DFT results

| crystal | symmetry | system | method | remark | result | experiment |
|---|---|---|---|---|---|---|
| AgZn2Sr | #123 | - | r2SCAN | - | density of states within about 0.2 eV of the Fermi level 0.509 states/eV per atom; mean Fermi velocity 5.654 10⁵ m/s | - |
| ReWNbS6 | #8 | nanosheet, 2-layer | PBE+D3(BJ) | - | calculated smallest direct gap 1.307 eV | - |
| Cu6Pt | #12 | (100) slab, slab thickness = 4.3 Å | PBE | - | mean distance to the nearest neighbour 2.509 Å; distance between the film's outermost nuclei 3.474 Å; shortest distance between two atoms 2.483 Å | - |
| disilicon dinitride oxide | #36 | neutral point defect v_N, 30-atom supercell, elemental reference states | LDA | doubtful: it includes the strain energy of another functional's geometry | formation energy 6.00 eV | - |
| ReMoS4 | #8 | nanosheet, 1 ML | LDA | - | density of states within about 0.2 eV of the Fermi level 0.509 states/eV per atom | - |
| Al3PN2 | #36 | (110) slab, slab thickness = 15.1 Å | PBE0@PBE | - | calculated band gap 3.98 eV | - |
| GeSi5N8 | #6 | neutral point defect v_N (site 1 of 8), cell size N_atoms = 28 | PBE+D3(BJ) | - | largest spin moment on one atom 0.209 μB | - |
| Y2AlSi2 | Immm | In substituting for Al, 14.3% In | PBEsol | - | density of states within about 0.4 eV of the Fermi level 0.429 states/eV per atom | - |
| TiTaAl4 | P2/m | (100) surface, 18.1 Å film | PET-OMat-S (machine-learned potential) | - | surface energy 1.65 J/m² | - |
| alpha-PbMgNa2 | - | (10-10) slab, slab thickness = 8.9 Å | LDA | - | work function 2.89 eV | - |
| Sn | Cmcm | - | PBEsol | - | volume 34.9 Å³ per atom | Sn (I41/amd): volume = 27.05 Å³/atom (diffraction) |
| In2CuAu3 | #99 | (110) slab, slab thickness = 5.0 Å | WC | doubtful: it includes the strain energy of another functional's geometry | surface energy 0.79 J/m² | - |
| ZnRuB4 | #25 | (110) slab, slab thickness = 7.3 Å | PBE | - | density of states within about 0.2 eV of the Fermi level 0.266 states/eV per atom | - |
| ZnHg2CdS4 | #8 | (010) slab, slab thickness = 10.3 Å | PBE | - | surface energy 0.23 J/m² | - |
| CdHgZn2S4 | Cm | (010) surface, 5.9 Å film | PBEsol | - | electron affinity 4.04 eV | - |
| NiLiOS | #160 | (11-20) slab, slab thickness = 6.1 Å | PBE | - | density of states within about 0.2 eV of the Fermi level 0.639 states/eV per atom | - |